ordered Ta0.25Nb0.75C (Pmm2, no. 25)
functional: PBE
formation energy: -0.5 eV per atom

GeSi2O6 (C222, no. 21), +1.6% biaxial strain in (010), no Poisson relaxation
functional: MS2
calculated direct band gap: 4.661 eV

CsMgCrF6 (Imma, no. 74)
functional: PBE+U
highest spin moment of any atom: 2.910 Bohr magnetons

Ge3C (P-3m1, no. 164)
functional: LDA
volume per atom: 18 Å³/atom

vacancy-ordered double perovskite rubidium hexabromostannate(IV)
functional: r2SCAN
lattice parameter along the a axis: 10.76 Å
D_calc: 4.104 g/cm3
mean nearest-neighbour (NN) spacing: 2.885 Å
expt.: a = 10.678 Å (powder X-ray diffraction)

SrPbTi2O6 (P4/mmm, no. 123), using the SrPbSn2O6 cell parameters
functional: optB88-vdW
remark: doubtful
CBM effective mass: 0.69 m0

CsFeS2 (Immm, no. 71), ε_[010] = +0.5%, uniaxial
functional: r2SCAN
volume per atom: 30 Å³/atom
expt.: unstrained CsFeS2 (Immm): volume 28.79 Å³/atom (diffraction)

ordered HfS1.5Se0.5, 2D slab
functional: PBEsol
harmonic mean of the directional hole effective masses: 0.205 m0

lithium indate (P-6m2, no. 187), optimized at 4 GPa from an initial P3m1 cell
functional: GW (G0W0 from PBE)
calculated direct band gap: 1.991 eV

Zr3Si3N8 (P-6, no. 174), biaxially strained by -0.8% in the (0001) plane
functional: PBE
strain energy: 1.785 meV/atom
average in-plane stress (σxx + σyy)/2 (tensile > 0): -2.172 GPa

gamma-titanium monoaluminide
functional: EAM (force field)
frequency of the lowest Γ-point optical mode (negative values denote imaginary frequencies): 161.2 cm-1

TiTaWN3 (Pm), at 4.5 GPa
functional: r2SCAN
average DOS within approximately ±0.4 eV of the Fermi level: 0.177 states/eV per atom

ordered Ta0.375Nb0.625P (P3m1, no. 156)
functional: PET-OMat-S (machine-learned potential)
volume per atom: 16 Å³/atom

TiMoTe4 (P-6m2, no. 187)
functional: LDA
remark: doubtful: it includes the strain energy of another functional's geometry
formation energy: -0.4 eV per atom

Au3In2 (P-3m1, no. 164), +2% biaxial strain in (0001), no Poisson relaxation
functional: r2SCAN
average DOS within approximately ±0.2 eV of the Fermi level: 0.272 states/eV per atom
average in-plane stress (σxx + σyy)/2 (tensile > 0): 3.646 GPa

monoclinic potassium chlorostannate, biaxially strained by +1.6% in the (010) plane
functional: PBEsol
volume per atom: 28 Å³/atom
expt.: unstrained K2SnCl6 (P4/mnc): volume 27.61 Å³/atom (diffraction)